First-principles data

rubidium potassium beryllium arsenide (Rb$_2$K$_2$BeAs$_2$), thin film exposing the (11$\bar{2}$0) face, ~8 Å thick, indexed on the ordered crystal's axes, outermost Be replaced by Zn
functional: HISS
electron affinity χ: 2.25 eV

SiSn [P$\bar{3}$m1], (10$\bar{1}$0) surface plane, 7.3 Å layer with hydrogen surface passivation
functional: DFT (PBEsol)
electron affinity χ: 3.69 eV

strontium ruthenium aluminum oxide (SrRuAlO$_6$) [P312], (11$\bar{2}$0) surface plane, t$_{film}$ = 10.0 Å
functional: DFT (r2SCAN)
remark: doubtful
electron affinity χ: 6.12 eV

MgCdSSe [Pmn21], (110) surface, 10.8 Å film
functional: DFT-LDA
electron affinity χ: 4.37 eV

InGa2Al2Sb5 [Cm], (010) surface, 4.4 Å film
functional: DFT (r2SCAN)
electron affinity χ: 3.72 eV

rubidium nickel chloride (Rb$_2$NiCl$_5$) [I4mm], (100) surface plane, t$_{film}$ = 14.1 Å
functional: vdW-DF2
electron affinity χ: 6.11 eV

scandium zirconium oxide (Sc$_2$Zr$_2$O$_7$) [C2/m], (010) surface plane, t$_{film}$ = 4.4 Å
functional: rSCAN
electron affinity χ: 2.41 eV

tin monoselenide [P2$_1$/m], isolated sheet, 2 ML
functional: DFT (r2SCAN)
remark: doubtful: the cells may differ in a second way, such as a distortion that only some of them made, so their differences needn't come from the stated change
electron affinity χ: 3.44 eV
lab value: SnSe (orthorhombic (GeS-type, Pnma)): electron affinity 4.03 eV ((100) face, photoemission plus optical absorption)

indium aluminum arsenide (InAl$_2$As$_3$) [Pmn2$_1$], (100) surface plane, t$_{film}$ = 12.3 Å
functional: DFT (PBEsol)
electron affinity χ: 4.19 eV

orthorhombic antiperovskite Ba$_3$GeO, (100) surface plane, t$_{film}$ = 3.8 Å
functional: DFT (r2SCAN)
electron affinity χ: 1.99 eV

sodium magnesium tin selenide (Na$_2$MgSnSe$_4$) [I$\bar{4}$], (100) surface plane, t$_{film}$ = 17.2 Å
functional: mTASK
electron affinity χ: 3.43 eV

Ba$_2$PN$_3$ [Cmcm], (110) surface plane, t$_{film}$ = 5.5 Å
functional: hybrid DFT (HSE06)
electron affinity χ: 1.59 eV

gallium aluminum nitride (GaAl$_4$N$_5$) [I$\bar{4}$], (100) surface plane, t$_{film}$ = 3.5 Å
functional: DFT (r2SCAN)
electron affinity χ: 4.79 eV

lanthanum copper indium oxide (LaCu$_2$InO$_4$) [P$\bar{3}$m1], (11$\bar{2}$0) surface plane, t$_{film}$ = 7.2 Å
functional: DFT (r2SCAN)
electron affinity χ: 3.16 eV

trigonal CoPbO6At(11-20) [P312, #149], 5.2 Å slab
functional: DFT (r2SCAN)
electron affinity χ: 5.50 eV

AgGaP$_2$Se$_6$ [P$\bar{3}$1c], isolated sheet, 1 layer thick
functional: HSE06+D3
electron affinity χ: 4.13 eV

magnesium gallium arsenide (MgGaAs) [C2], (001) surface plane, t$_{film}$ = 22.5 Å
functional: DFT (r2SCAN)
electron affinity χ: 2.99 eV

Sn$_3$Se$_3$S [P2$_1$/m], isolated sheet, 2 ML
functional: r2SCAN+rVV10
electron affinity χ: 4.64 eV

NaYSSe [R3m], (11$\bar{2}$0) surface plane, t$_{film}$ = 4.0 Å
functional: DFT (PBEsol)
electron affinity χ: 2.69 eV

MgHg4STe4 [Imm2], (100) surface, 9.1 Å film
functional: DFT (r2SCAN)
electron affinity χ: 4.55 eV

ZrTi$_2$SiO$_8$ [Cmmm], (100) surface plane, t$_{film}$ = 9.5 Å
functional: DFT (PBEsol)
electron affinity χ: 5.39 eV

PbClI [P3m1], isolated sheet, 4 ML
functional: rev-vdW-DF2
remark: doubtful
electron affinity χ: 4.01 eV

scandium aluminum nitride (ScAlN$_2$) [P4/nmm], (101) surface plane, t$_{film}$ = 11.5 Å
functional: hybrid DFT (HSE06)
electron affinity χ: 2.54 eV

Li2SnO3 [Cmc21], (100) surface, 10.1 Å film
functional: DFT-LDA
electron affinity χ: 4.25 eV

scheelite-type CsTcO4 [I41/a], (001) surface, 13.9 Å film
functional: DFT (PBEsol)
electron affinity χ: 3.79 eV

RbGeO$_6$I [P312], (11$\bar{2}$0) surface plane, t$_{film}$ = 10.1 Å
functional: hybrid DFT (HSE06)
electron affinity χ: 4.50 eV

silver aluminium sulfide [Pna2$_1$], (100) surface plane, t$_{film}$ = 13.2 Å
functional: DFT (r2SCAN)
electron affinity χ: 3.94 eV

Cd$_3$S$_2$Te [Fdd2], (010) surface plane, t$_{film}$ = 19.2 Å
functional: DFT-LDA
electron affinity χ: 4.79 eV

gold cobalt fluoride (AuCoF$_6$), substitutional Ni on the Co site (Ni$_\text{Co}$) in a sheet, sublattice concentration 1/4
functional: DFT (r2SCAN)
electron affinity χ: 7.50 eV

SiBiTe$_3$, isolated sheet
functional: optB86b-vdW
electron affinity χ: 4.14 eV

SnGeSeTe [R3m], (010) surface plane, t$_{film}$ = 10.4 Å
functional: r2SCAN-L
electron affinity χ: 4.03 eV

Cs2RbGaF6 [Fm-3m], (110) surface, 12.9 Å film
functional: hybrid DFT (HSE06)
electron affinity χ: 1.37 eV